DFT results

compound, space group, functional, remark, compression modulus [GPa], experimental value
RuAl, R-3m, PBEsol, -, 221, "RuAl (Pm-3m): bulk modulus = 208 GPa (polycrystal, experimental column of Table 8)"
Mg3Rh2Ir, "Cmmm, No. 65", PBEsol, -, 137, -
Cu2HgGeSe2Te2, Fmm2, PBEsol, -, 59, -
Sr3Sc2O6, I4/mmm, PBEsol, -, 112, -
KRbZnSe2, Ima2, MACE-MPA-0+D3(BJ) (machine-learned potential), -, 25, -
Ba2Co2OSe2F2, "I4/mmm, No. 139", HSE06, -, 67, -
ordered LaOBr0.25Cl0.25I0.5, "I4mm, No. 107", HISS+SOC, -, 23, -
RbKSe, "P42/mmc, No. 131", PET-OMAD-S+D3(BJ) (machine-learned potential), -, 20, -
Ag2ZnPbS4, "I-4, No. 82", SevenNet-0 (machine-learned potential), -, 55, -
Pb2WO5, "C2/c, No. 15", PBEsol, -, 93, -
ordered Cs0.5K0.5CdAs0.5P0.5, "C2/m, No. 12", PBEsol, -, 30, -
MgYNS, "P4/mmm, No. 123", PBEsol, -, 113, -
CoIr3Sb4Se4, "R3, No. 146", SevenNet-0 (machine-learned potential), -, 114, -
ordered PdAl0.5Ga0.5Te4, "P-1, No. 2", r2SCAN, doubtful: this method may have relaxed the cell to another structure than the given one, 45, -
IrNiSn4, "P4/mmm, No. 123", HSE06, -, 112, -
SrLaAg2Bi2, P-3m1, PET-MAD-S 1.6 (machine-learned potential), -, 43, -
Mo3RuN4, "P-3m1, No. 164", PET-MAD-S 1.6 (machine-learned potential), doubtful: the cell is unstable against strain in DFT, 268, -
Mo3Rh, "Pm-3n, No. 223", SevenNet-0 (machine-learned potential), -, 280, -
Zr4V3CrGe4, "C2/m, No. 12", PBEsol, -, 163, -
Sr2RuN2, "I4/mmm, No. 139", LDA, -, 85, -
Cu2In2SnSb, P-4m2, PBEsol, -, 72, -
LaPt4Zn, "Cmmm, No. 65", PBEsol, -, 176, -
Sc3Ag2Zn3, "P-62m, No. 189", PBEsol, -, 84, -
ordered Hf0.5Zr1.5In, "P-3m1, No. 164", PBEsol, -, 110, -